DFT results

Task: estimate the r2SCAN result for tetragonal B4Fe4PdPt (space group P4/m, no. 83).
Answer: net spin moment 1.05 μ_B/atom

Q: What does HSE06 give for the (010) surface of Ag2Cr2SiS6 (space group C2/m) (10.2 Å film) (remark: not the ground state)?
A: The net spin moment is 0.55 μ_B/atom.

Q: What does r2SCAN give for CeAu2Ge2 (space group Fmmm)?
A: The net spin moment is 0.21 μ_B/atom.
As measured, CeAu2Ge2 (ThCr2Si2-type tetragonal, I4/mmm) has a saturation moment per atom of 0.372 μB (single crystal, in a saturating field, 2 K, magnetisation isotherm).

Task: estimate the r2SCAN result for hexagonal FeGeNi (space group P-62m, no. 189).
Answer: net spin moment 0.85 μ_B/atom

Q: What does r2SCAN give for the (100) surface plane of tetragonal CoCu2Pt (space group I4/mmm, no. 139) (film thickness 5.5 Å)?
A: The net spin moment is 0.59 μ_B/atom.

Q: What does rev-vdW-DF2 give for a slab cut parallel to the (001) plane of Cr2Rh5 (film thickness ca. 10 Å, Miller–Bravais indices {11-23} in the hexagonal parent, Au substitution at the outermost Rh positions) (remark: doubtful)?
A: The net spin moment is 0.15 μ_B/atom.

Task: estimate the v2-sregTM result for orthorhombic Al3CoIrNi (space group Amm2, no. 38).
Answer: net spin moment 0.18 μ_B/atom

Task: estimate the HISS result for a sheet of Fe2Ga2S5 (space group P63/mmc) (2 layers) (remark: not the ground state).
Answer: net spin moment 0.89 μ_B/atom

Q: What does PBEsol give for a slab cut parallel to the (100) plane of Mo4TaW4 (around 10 Å in thickness, indices relative to the ordered structure's axes, outermost Mo exchanged for Cr)?
A: The net spin moment is 0.57 μ_B/atom.

Q: What does HSE06 give for monoclinic Co8Pt3 (space group C2/m, no. 12) (remark: doubtful: the cells may be in different spin or electronic states, so their differences needn't come from the stated change)?
A: The net spin moment is 1.58 μ_B/atom.

Task: estimate the PBEsol result for the (010) surface plane of orthorhombic Co2Fe3Mn (space group Cmmm, no. 65) (film thickness 11.9 Å).
Answer: net spin moment 2.12 μ_B/atom

Q: What does MVS give for monoclinic C5CrMo2NNb3 (space group Cm, no. 8) (remark: not the ground state)?
A: The net spin moment is 0.15 μ_B/atom.

Q: What does PBEsol give for a (10-10) film of Hf2Mn3Fe (about 12 Å thick (on the ordered crystal's own axes), with Cr for the outermost Mn) (remark: doubtful)?
A: The net spin moment is 0.15 μ_B/atom.

Q: What does rVV10 give for a 2D form of rhombohedral GeMnTe3 (space group R-3, no. 148) (2L) (remark: doubtful: this method may have relaxed the cell to another structure than the given one)?
A: The net spin moment is 0.60 μ_B/atom.

Q: What does PBEsol give for monoclinic NiPt4 (space group C2/m, no. 12)?
A: The net spin moment is 0.28 μ_B/atom.

Task: estimate the PBEsol result for trigonal Ir2O9Sr4 (space group P-3m1, no. 164).
Answer: net spin moment 0.26 μ_B/atom